| Crystal | Symmetry | Case | measured | Theory | Remark | Result |
|---|---|---|---|---|---|---|
| Zn3Cd2In2S8 | F222 | -2.4% biaxial strain in the (001) plane | - | HSE06 | - | calculated electronic band gap 2.32 eV |
| GeSi3 | Pmmn | +3% biaxial strain in the (001) plane, other dimensions held | - | LDA | - | calculated electronic band gap 0.24 eV |
| BiSbTe3 | P2/m | - | - | r2SCAN+D3(BJ) | - | formation energy -0.20 eV atom⁻¹ |
| SbAsTe3 | C2/m, no. 12 | - | - | r2SCAN+D3(BJ) | - | ⟨d_NN⟩ for Te 2.801 angstrom |
| ordered Sn0.125Si0.875 | P3m1, no. 156 | +3.6% (0001) biaxial strain, out-of-plane dimension fixed | - | r²SCAN | - | N(E) within ~0.2 eV of E_F 0.032 states/eV per atom; strain energy 35.06 meV/atom; average in-plane stress (σ_xx + σ_yy)/2 (tensile > 0) 6.637 GPa |
| SnSi6C | P-42m, no. 111 | (001)-plane biaxial strain: -2.4% | - | SCAN+rVV10 | - | V/N 18.0 Å³/atom |
| YRuGa5 | P4/mmm, no. 123 | - | - | HSE06 | - | calculated electronic band gap 0.00 eV |
| Zr2Pd | C2/m, no. 12 | - | - | PBEsol | doubtful: it relaxed to a cell whose proportions differ from the given one's by over 8% | N(E) within ~0.4 eV of E_F 0.707 states/eV per atom; maximum phonon frequency at Γ (simulation cell) 226.1 cm^-1 |
| MgFeF6 | R-3 | +2.4% biaxial strain in the (0001) plane, other dimensions held | - | r²SCAN | - | d_min(Mg–first shell) 1.989 angstrom; longest Mg–neighbour distance in the first coordination sphere 1.989 angstrom |
| NbTi3C2 | Pm | - | - | r2SCAN+SOC | - | formation energy -0.72 eV atom⁻¹ |
| In3S2 | R-3m, no. 166 | - | - | rev-vdW-DF2 | - | V/N 24.9 Å³/atom |
| CeAu2Cd | Fm-3m, no. 225 | - | - | TASK | doubtful | average Fermi velocity 3.591 10⁵ m/s |
| Hf8CN | Fm-3m, no. 225 | - | - | TPSS | - | N(E) within ~0.2 eV of E_F 1.094 states/eV per atom |
| Ba2Ni2In | R-3m, no. 166 | at 1 gigapascals | - | PBEsol | - | volumetric strain -5.222 % |
| 2H-tantalum disulfide | - | - | highest zone-centre phonon = 404 cm⁻¹ (2H, single crystal, 300 K, Raman spectroscopy) | HSE06+D3(BJ) | without LO-TO splitting | highest phonon wavenumber at q = 0 (without LO–TO splitting) 422 cm^-1 |
| CsAgO2 | C2/c | - | - | r²SCAN | without LO-TO splitting | highest phonon wavenumber at q = 0 (without LO–TO splitting) 592 cm^-1 |